Simulation summary

In2SeS [P-3m1]
functional: PBE+D3(BJ)
hole mass (harmonic mean over directions): 0.186 m_e
shear modulus (Hill average): 15.11 GPa
Young's modulus (Hill average): 38.52 GPa
elastic constant C11: 67.65 GPa
elastic constant C12: 22.26 GPa

rhombohedral zinc orthotellurate (Zn$_3$TeO$_6$) [R3]
functional: DFT-PBEsol
mean electron effective mass: 0.22 m_e

monoclinic ZrTi$_3$Si$_3$Ge [Pm], -1.5% (010) biaxial strain
functional: PET-OMAD-S (machine-learned potential)
volume: 15 Å³/atom

orthorhombic lithium tantalate (LiTaO$_3$) [Cmcm]
functional: DFT-PBEsol
remark: without LO-TO splitting
highest zone-center phonon frequency: 878 cm-1

monoclinic InGa$_3$O$_6$ [Cm]
functional: HSE06@PBE
calculated band gap: 3.3 eV
observed: (In0.25Ga0.75)2O3 (alloy): band gap 4.55 eV (PLD film)

orthorhombic In$_2$AlAsSb$_2$ [Imm2], +3.6% (100) biaxial strain
functional: DFT (LDA)
volume: 31 Å³/atom

HfMoN2 [P-6m2], -2% uniaxial strain along [1-100]
functional: DFT (LDA)
density of states within about 0.2 eV of the Fermi level: 0.270 states/eV per atom
mean Fermi velocity: 2.666 10⁵ m/s

δ-Ni$_2$Al$_3$
functional: DFT-PBEsol
density: 4.880 g/cm³
mean distance to the nearest neighbour: 2.420 Å
lattice constant a: 3.998 Å
lattice constant c: 4.874 Å
mean distance from the Ni site to its 11 nearest neighbours: 2.528 Å
observed: density 4.9 g/cm³, a = 4.028, c = 4.891 Å (hexagonal)

orthorhombic copper gallium oxide (CuGaO$_2$) [Cmc2$_1$], +0.5% (001) biaxial strain
functional: rev-vdW-DF2
lattice constant a: 3.217 Å
lattice constant b: 5.888 Å
lattice constant c: 9.930 Å
density: 5.836 g/cm³
mean distance to the nearest neighbour: 1.890 Å
shortest distance from Ga to its first shell of neighbours: 1.839 Å
observed: unstrained CuGaO2 (R-3m): density 6.034 g/cm³ (X-ray)

NiAl2In [P2/m], +2.4% biaxial strain in the (001) plane
functional: DFT-PBE
density of states within about 0.2 eV of the Fermi level: 0.319 states/eV per atom
mean in-plane stress, positive in tension: 2.999 GPa

monoclinic SnSi$_{11}$ [Cm]
functional: GFN1-xTB (tight binding)
remark: without LO-TO splitting
highest zone-center phonon frequency: 470 cm-1

rhombohedral Pb$_2$CGe [R3m]
functional: PET-OMAD-S (machine-learned potential)
lowest optical phonon at the zone centre (negative if imaginary): 37.80 cm⁻¹

cubic SnGe [F-43m], P = 6 GPa
functional: DFT-PBEsol
density of states at the Fermi level: 0.007 states/eV per atom

ZrNBr [Pmmn]
functional: DFT (LDA)
volume: 20 Å³/atom
observed: volume 21.37 Å³/atom (diffraction)

tetragonal HfNi$_2$Si$_2$ [I4/mmm], (100) biaxial strain, ε$_∥$ = +3%, ε$_⊥$ = 0
functional: PET-MAD-S 1.6 (machine-learned potential)
energy relative to the unstrained cell: 27.77 meV/atom
mean in-plane stress, positive in tension: 10.44 GPa

orthorhombic SnZrGe$_2$O$_8$ [Pmm2]
functional: PBE+D3(BJ)
volume: 11 Å³/atom

rhombohedral RuMn$_3$Se$_8$ [R-3]
functional: DFT-PBEsol
density of states within about 0.4 eV of the Fermi level: 0.577 states/eV per atom
spin polarisation near the Fermi level: -85.80 %
largest spin moment on one atom: 1.196 μB

ReO3-type tungsten(VI) oxide
functional: DFT-PBEsol
shear modulus (Hill average): 130.7 GPa
Young's modulus (Hill average): 333.4 GPa
elastic constant C11: 649.9 GPa
elastic constant C12: 45.83 GPa
elastic constant C44: 68.69 GPa

TaNbN2 [P3m1], on the lattice of TaWN2
functional: DFT-PBEsol
density of states within about 0.2 eV of the Fermi level: 0.222 states/eV per atom
mean Fermi velocity: 2.607 10⁵ m/s

cubic Dy$_2$IrNi [Fm-3m]
functional: PET-OMat-S (machine-learned potential)
volume: 20 Å³/atom

rutile MgF2 [P42/mnm], +1% biaxial strain in the (001) plane, other dimensions held
functional: DFT-PBEsol
energy relative to the unstrained cell: 0.940 meV/atom
mean in-plane stress, positive in tension: 2.165 GPa

ZrTi5 [P-6m2], at 20 GPa
functional: DFT-PBEsol
volume: 15 Å³/atom

Ga2TeSe [P-3m1]
functional: PBE+D3(BJ)
bulk modulus: 28 GPa

orthorhombic Pb$_3$Ge$_3$Si$_4$ [Imm2]
functional: DFT-PBE
formation energy: 0.3 eV/atom

HgGeTe2, sheet, +2.4% biaxial strain in its plane
functional: DFT (LDA)
remark: doubtful
ionization energy: 5.3 eV

orthorhombic Sn$_5$C$_3$ [Pmm2]
functional: LAK
remark: doubtful: it includes the strain energy of another functional's geometry
formation energy: 0.9 eV/atom

WMoSe4 [P-6m2], +3.6% biaxial strain in the (0001) plane
functional: DFT (LDA)
lowest optical phonon at the zone centre (negative if imaginary): 25.37 cm⁻¹

orthorhombic HfZrN$_2$ [Pmmn], (001) biaxial strain, ε$_∥$ = +2%, ε$_⊥$ = 0
functional: SCAN
calculated band gap: 0.0 eV

monoclinic HfTiSi$_2$ [P2$_1$/m], under uniaxial strain of -0.8% in the [001] direction
functional: MACE-MPA-0 (machine-learned potential)
energy relative to the unstrained cell: 0.497 meV/atom
uniaxial stress, positive in tension: -1.239 GPa

monoclinic Ge$_4$SSe$_3$ [Pm], -0.8% (001) biaxial strain
functional: DFT (LDA)
remark: doubtful: the k-points may have missed a band edge, or a crossing of bands
mean electron effective mass: 0.22 m_e

monoclinic SnSi$_3$CGe$_3$ [Cm]
functional: DFT-r2SCAN
volume: 19 Å³/atom

orthorhombic Eu$_3$NbB$_7$ [Cmcm]
functional: PBE+U
volume: 13 Å³/atom